When ordered Cd₀.₂₅Zn₀.₇₅Se in #160 (at a pressure of 3 GPa) is calculated with PET-OMAD-S (machine-learned potential), the mean atomic volume is 22.7 A^3/atom.
When zinc diphosphide (ZnP₂) in #194 (in the unit cell of HgP₂) is calculated with r²SCAN (remark: doubtful: it relaxed to a cell whose proportions differ from the given one's by over 8%; without LO-TO splitting), the highest Γ-point phonon frequency is 528 cm^-1.
We ran HSE06 on GaAu₂CaGe in #107 (in the unit cell of CaRh₂GaGe) and found that its density of states N(E) averaged over approximately EF ± 0.2 eV is 0.319 states/eV per atom.
We ran r²SCAN on Sn₂BiNaO₆ in #44 and found that its E_f is -1.69 eV/atom.
When nickelous oxide (NiO) in #166 (-3% strain along [1-100], no Poisson relaxation) is calculated with rigid-ion Morse (force field), the highest phonon frequency at q = 0 for the cell used in the calculation is 752.3 cm^-1, the energy difference ΔE with respect to the unstrained lattice is 9.597 meV atom⁻¹ and the uniaxial stress σ (positive in tension) is -11.52 GPa.
We ran rVV10 on NiIr₄ in #71 and found that its density of states N(E) averaged over approximately EF ± 0.2 eV is 1.154 states/eV per atom.
When Ga₂ZnCu₃ in #123 is calculated with LDA, the density of states N(E) averaged over approximately EF ± 0.2 eV is 0.230 states/eV per atom.
When Mg₂GeSe₄ in #227 is calculated with TM, the mean atomic volume is 22.7 A^3/atom.
When Ni₃YSi₂ in #65 is calculated with PET-OMat-S (machine-learned potential), the lowest optical-branch frequency at the BZ center (negative for an imaginary mode) is 126.8 cm^-1.
When FeMn₂Si in #216 is calculated with LDA (remark: not the ground state; doubtful: it includes the strain energy of another functional's geometry), the E_f is -0.23 eV/atom.
We ran HSE06 on MgAu2GeS2Se2 in C2 and found that its theoretical band gap is 1.98 eV.
When NaCl-type cadmium(II) selenide is calculated with PBEsol+SOC, the density of states N(E) averaged over approximately EF ± 0.4 eV is 0.356 states/eV per atom and the highest phonon frequency at q = 0 for the cell used in the calculation is 158.2 cm^-1.
We ran GGA-PBEsol on Li₈Cr in #139 and found that its shear sound speed (polycrystalline) is 2.752 km s⁻¹ and its elastic Debye temperature θD is 343.4 K.
When Mn3ZnS2Te2 in Pm (+3.6% shear strain between [001] and [010]) is calculated with r²SCAN (remark: doubtful: the differences between the cells may be largely numerical noise or rounding), the highest phonon frequency at q = 0 for the cell used in the calculation is 314.5 cm^-1.
We ran r²SCAN+D3(BJ) on bismuthinite (Bi2S3) in Pnma (+0.75% biaxial strain in the (100) plane) and found that its distance from S to its farthest first-shell neighbor is 3.011 Å and its lattice strain Δd/d0 of the (100) planes is -0.682 %.
We ran HSE06 on barium zinc oxysulfide (BaZnOS) in #186 and found that its mean atomic volume is 21.6 A^3/atom. In the lab, BaZnOS (Cmcm) shows a volume of 19.47 Å³/atom (240 K, diffraction).
When GeC₂O₄ in #15 is calculated with r²SCAN+rVV10, the E_f is -1.18 eV/atom.
When Hg₃Se₂Te in #156 is calculated with Stillinger-Weber (force field) (remark: without LO-TO splitting), the highest Γ-point phonon frequency is 210 cm^-1.
When ErPtBi in F-43m (-2% biaxial strain in the (001) plane) is calculated with GGA-PBEsol, the mean atomic volume is 24.0 A^3/atom.
When Ga₅In₃P₂As₆ in #160 (at a pressure of 3 GPa) is calculated with r²SCANh+SOC, the theoretical smallest direct gap is 0.883 eV.
When Te₂O₂SeS in #6 is calculated with rVV10, the highest phonon frequency at q = 0 for the cell used in the calculation is 558.6 cm^-1.
We ran GGA-PBEsol on CdSnS₂ in #164 and found that its lowest optical-branch frequency at the BZ center (negative for an imaginary mode) is 45.89 cm^-1.
When TlCdAs₃O₆ in #146 is calculated with GGA-PBEsol, the lowest optical-branch frequency at the BZ center (negative for an imaginary mode) is 41.24 cm^-1.
When Mg₂BaAs₂O₈ in #148 (at a pressure of 6 GPa) is calculated with HSE06, the theoretical smallest direct gap is 5.766 eV.